| Formula | Symmetry | System | Method | Theoretical band gap [eV] | observed |
|---|---|---|---|---|---|
| Ca4BiSe2Cl | I4/mmm | - | WC | 1.11 | - |
| InCuPd₂ | Fm3̄m | - | PBEsol | 0.00 | - |
| GaNa₂I₃ | C2/m | C2/m ordering | LDA | 2.76 | - |
| MnGeF4 | C2/c | - | PBEsol+DMFT | 4.97 | - |
| Nb2O5 | Pmma | +2% biaxial strain in the (001) plane | HSE06 | 2.57 | unstrained Nb2O5 (phase not stated): band gap 3.49 eV |
| Pd₂PtCo | Pmm2 | - | HSEsol | 0.00 | - |
| AlGa₄Co₅ | P4/mmm | [110] axis strained uniaxially by +0.75% | HSE06 | 0.00 | - |
| Al₅Cu₆Ta | Cmmm | - | PBEsol | 0.00 | - |
| CdPb₃Se₄ | Amm2 | under 1 GPa pressure | evGW0@PBEsol | 0.72 | - |
| TaVS₄ | Pnc2 | - | HSE06 | 0.00 | - |
| Fe5Co3PtNi | P4mm | -1% uniaxial strain along [110] | PBEsol | 0.00 | - |
| wurtzite CdTe | P6₃mc | - | HSE06 | 1.54 | CdTe (P63mc): band gap 1.47 eV (film, UV-Vis absorption) |
| AlIn₅P₄Sb₂ | P3m1 | - | HSE06 | 0.00 | - |
| GaBAs₂ | P4̄m2 | - | GW (G0W0 from HSE06) | 1.41 | - |
| NiAs-type MgTe | P63/mmc | +4.5% biaxial strain in the (0001) plane | PBEsol | 0.55 | unstrained MgTe (zincblende, F-43m): band gap 3.4 eV (direct, low temperature) |
| HfNa₂Cl₄Br₂ | C2/m | - | HSE06 | 5.11 | - |
| CaS₂C₂O₆F₆ | R3̄ | - | GW (G0W0 from HSE06) | 10.66 | - |
| NaGaTe2 | P-4m2 | -0.5% biaxial strain in the (001) plane | AM05 | 0.33 | - |
| MnTe | I4̄m2 | - | HSE06 | 2.90 | MnTe (P63/mmc): band gap 1.27 eV |
| C₁₆H₈Se₃ | P2₁2₁2₁ | cell parameters taken from C₁₆H₈S₃ | HSE06+D3(BJ) | 3.20 | - |
| CaSiSe₃ | Pm3̄m | - | PBEsol | 0.00 | - |
| Cd₄Se₃Te | Cm | (100) plane strained biaxially by -1.2% | vdW-DF-cx | 0.44 | - |
| PbSiAs2 | I-42d | - | HSEsol | 0.22 | - |
| HgCdAg₄Br₈ | Amm2 | - | HSE06 | 2.37 | - |